DFT results

1. CsCl-type ZnAu: DFT (PBEsol) (remark: without LO-TO splitting) highest phonon wavenumber at q = 0 (without LO–TO splitting) 146 cm-1
2. BeSO4 (anhydrous beryllium sulfate) (I-4, #82), -3% uniaxial deformation along [110], cell otherwise fixed: MACE-MPA-0 (machine-learned potential) E(ε) − E(0) 1.873 meV per atom, stress along the uniaxial loading direction (positive for tension) -1.570 GPa
3. Zn5Hg3Se8 (Pm, #6), +1% (001) biaxial strain: PET-MAD-S 1.6 (machine-learned potential) average volume per atom 25.5 Å³/atom
4. B1 caesium iodide, +3% (111) biaxial strain, out-of-plane dimension fixed: GLLB-SC calculated VBM–CBM gap 7.49 eV; vs observed: unstrained CsI (Pm-3m): band gap 6.2 eV
5. PtMo (P-6m2, #187), -3% (0001) biaxial strain, out-of-plane dimension fixed: r2SCAN meta-GGA density of electronic states g(E) within roughly 0.2 eV on either side of the Fermi level 0.677 states/eV per atom, mean Fermi speed 6.338 10⁵ m/s
6. Ni2KSe2 (I4/mmm, #139), pressurized to 1.5 GPa: r2SCAN meta-GGA density of electronic states g(E) within roughly 0.2 eV on either side of the Fermi level 1.103 states/eV per atom
7. rhombohedral antimony(III) iodide, -0.5% (0001) biaxial strain: PBE+D3(BJ) frequency of the lowest Γ-point optical mode (negative values denote imaginary frequencies) 36.07 cm-1, mean clamped-ion dielectric constant 7.624, directionally averaged long-wavelength refractive index 2.761, ne − no -0.337; vs observed: unstrained SbI3 (R-3): electronic permittivity 5.3 (in the basal plane), refractive index 2.78 (at 589 nm, 298 K), size of the birefringence 0.46 (single crystal, at 700 nm, 295 K, uniaxial negative)
8. Sn4S5Se3 (Cm, #8), -1% (001) biaxial strain: DFT (PBEsol) E(ε) − E(0) 1.492 meV per atom, average in-plane normal stress (+ tensile, − compressive) -0.949 GPa
9. Al2PAs (R3m, #160): PBE+D3 average volume per atom 21.9 Å³/atom
10. Ti2NbZrO8 (C222, #21), +1.6% (010) biaxial strain: DFT (PBE) (remark: doubtful: the average over energy may be far from the value at the Fermi level itself, and can even change the other way) density of electronic states g(E) within roughly 0.4 eV on either side of the Fermi level 0.351 states/eV per atom
11. LiInO2 (lithium indate) (P6_3/mmc, #194): MACE-MPA-0 (machine-learned potential) average volume per atom 14.0 Å³/atom
12. HfSiO4 (hafnium(IV) silicate) (P2_1, #4), -2% (001) biaxial strain: B3LYP+D3(BJ) calculated VBM–CBM gap 6.59 eV; vs observed: unstrained HfSiO4 (amorphous): band gap 6.0 eV
13. Ta2O5 (Cmmm), +4.5% shear strain between [010] and [100]: DFT-LDA reciprocal of the direction-averaged inverse hole effective mass 1.924 m₀, E(ε) − E(0) 1.065 meV per atom, shear stress τ 0.569 GPa
14. LiAgF2 (R-3m), -3% uniaxial strain along [1-100]: DFT (PBE) (remark: without LO-TO splitting) highest phonon wavenumber at q = 0 (without LO–TO splitting) 460 cm-1
15. PbCdS2 (P3m1): DFT (PBEsol) calculated direct gap Eg,dir 0.873 eV
16. SiGe (Cm, #8), +2% (001) biaxial strain: GFN1-xTB (tight binding) E(ε) − E(0) 8.544 meV per atom, average in-plane normal stress (+ tensile, − compressive) 2.861 GPa